Simulation summary

tetragonal SnGeO$_4$ (space group I-4m2) was studied in DFT-PBEsol, where its mean atomic volume equals 12.2 Å³/atom.
Within PET-MAD-S 1.6+D3(BJ) (machine-learned potential), perovskite KMgF3 (space group Pm-3m) is found to have a mean atomic volume of 12.4 Å³/atom. When it is measured, the volume is 12.70 Å³/atom (diffraction).
Within DFT-PBEsol, chalcopyrite LiGaTe$_2$ (pressure: 0.5 GPa) is found to have an elastic-constant Debye temperature T$_D$ of 174.6 K.
Within DFT-PBEsol, rhombohedral YSi$_2$ (space group R-3m) is found to have a phonon-limited basal-plane resistivity at 300 K of 12.27 uOhm cm, a ρ$_{ph}$(300 K) along c of 24.84 uOhm cm, a λ$_{ep}$ of 0.241 and an electron mean free path (EMFP) at 300 K of 11.26 nm. Experiment gives YSi2 (phase not stated) a resistivity of 69 μΩ cm (298 K).
Within DFT (r2SCAN), hexagonal WNbAlC (space group P-6m2) is found to have a c$_{33}$ of 340.4 GPa, a c$_{44}$ of 157.6 GPa, an isotropic Poisson ratio (VRH) of 0.239, a longitudinal wave speed c$_L$ in a polycrystal of 6.337 km/s, a transverse elastic wave velocity in the polycrystal of 3.711 km/s and an elastic-constant Debye temperature T$_D$ of 510.5 K.
Within WC, Cu3VSe4 (space group P-43m) is found to have a hole effective mass (harmonic mean over directions) of 0.566 m_0.
Within DFT (r2SCAN), omega-Ti is found to have a min. optical phonon freq. at Γ (imag. as negative) of 154.9 1/cm.
Within DFT-PBEsol, wurtzite SiC (-2.25% (10-10) biaxial strain, out-of-plane dimension fixed) is found to have a min. optical phonon freq. at Γ (imag. as negative) of 248.7 1/cm.
Within HSE06@PBE, tetragonal LaSBr (space group P4/nmm) is found to have a computed minimum direct band gap of 1.993 eV.
cubic Li$_8$Te$_3$O (space group Pm-3m) was studied in PET-MAD-S 1.6 (machine-learned potential) (remark: doubtful: the cell and its end members may not have kept one structure), where its enthalpy of mixing ΔH$_{mix}$ from the Fm-3m end members Li$_2$O and Li$_2$Te equals 184.6 meV/atom.
L12 ScPt$_3$ (+4.5% strain applied along the [001] axis) was studied in DFT-PBEsol, where its computed VBM–CBM gap equals 0.00 eV.
Within DFT (r2SCAN), rhombohedral MgCN$_2$ (space group R-3m) is found to have a mean atomic volume of 10.8 Å³/atom.
half-Heusler ZrCoBi was studied in DFT (r2SCAN), where its electron effective mass equals 1.56 m_0.
orthorhombic TiTaAl$_2$ (space group Pmmm) was studied in PET-OMat-S (machine-learned potential), where its K$_0$ equals 129 GPa.
Ga-I (-1% strain applied along the [100] axis) was studied in DFT-PBEsol (remark: doubtful: the k-mesh, or the interpolation on it, may be too coarse), where its a equals 4.482 Å, its unit-cell edge length b equals 7.585 Å and its lattice parameter c equals 4.481 Å. When Ga (A11, Cmce) is measured, a = 4.52 Å (293 K, on the paper's own axes).
Within DFT-PBEsol, cubic Cu$_2$O (space group Pn-3m) (pressure: 4 GPa) is found to have a min. optical phonon freq. at Γ (imag. as negative) of 60.62 1/cm.